{"compound": "(1 1 0) cubic LiPtIn₂ surface", "space_group": "Fm3̄m", "method": "DFT-r2SCAN", "surface energy [J/m²]": 0.74}
{"compound": "Sc2Au2Sn", "space_group": "P4/mbm", "system": "(211) surface", "method": "DFT-r2SCAN", "surface energy [J/m²]": 1.17}
{"compound": "tetragonal Sc₂Au₃", "space_group": "I4/mmm", "method": "DFT-r2SCAN", "volume [Å³ per atom]": 18.8}
{"compound": "rhombohedral Na₇Lu₈PdS₁₆", "space_group": "R3m", "method": "DFT-PBEsol", "volume [Å³ per atom]": 21.1}
{"compound": "inverse perovskite Ba₃PbO", "space_group": "Pm3̄m", "method": "r2SCAN+rVV10", "volume [Å³ per atom]": 32.4, "experiment": "volume = 32.54 Å³/atom (diffraction)"}
{"compound": "(2 1 3) tetragonal Zn₃Al surface", "space_group": "I4/mmm", "method": "r2SCAN+rVV10", "work function [eV]": 4.24}
{"compound": "SrAlGeH", "space_group": "P3m1", "method": "r2SCAN+rVV10", "magnetic moment [μB per atom]": 0.00}
{"compound": "(1 1 1) tetragonal YMg₂Si₂ surface", "space_group": "P4/mmm", "method": "DFT-r2SCAN", "work function [eV]": 3.84}
{"compound": "HfAu2Zn", "space_group": "Fm-3m", "system": "(331) surface", "method": "r2SCAN+rVV10", "surface energy [J/m²]": 1.71}
{"compound": "orthorhombic ScOs₃B₄", "space_group": "Cmcm", "system": "face: (0 0 1)", "method": "PET-OMat, on slabs that it relaxed and DFT didn't", "mean surface energy of the equilibrium shape, from slabs that a learned potential alone relaxed [J/m²]": 2.36, "share of the equilibrium shape on its main form of face, from slabs that a learned potential alone relaxed [%]": 40, "flatness of the equilibrium shape, from slabs that a learned potential alone relaxed": 1.16, "elongation of the equilibrium shape, from slabs that a learned potential alone relaxed": 1.03, "sphericity of the equilibrium shape, from slabs that a learned potential alone relaxed": 0.93, "share of the equilibrium shape on {001}, from slabs that a learned potential alone relaxed [%]": 8}
{"compound": "(0001) rhombohedral Sr₂CuO₂I surface", "space_group": "R3̄m", "method": "r2SCAN+rVV10", "surface energy [J/m²]": 0.54}
{"compound": "cubic FeSi₃₁", "space_group": "I4̄3m", "method": "DFT-r2SCAN", "largest atomic moment [μB]": 3.01, "magnetisation [T]": 0.07}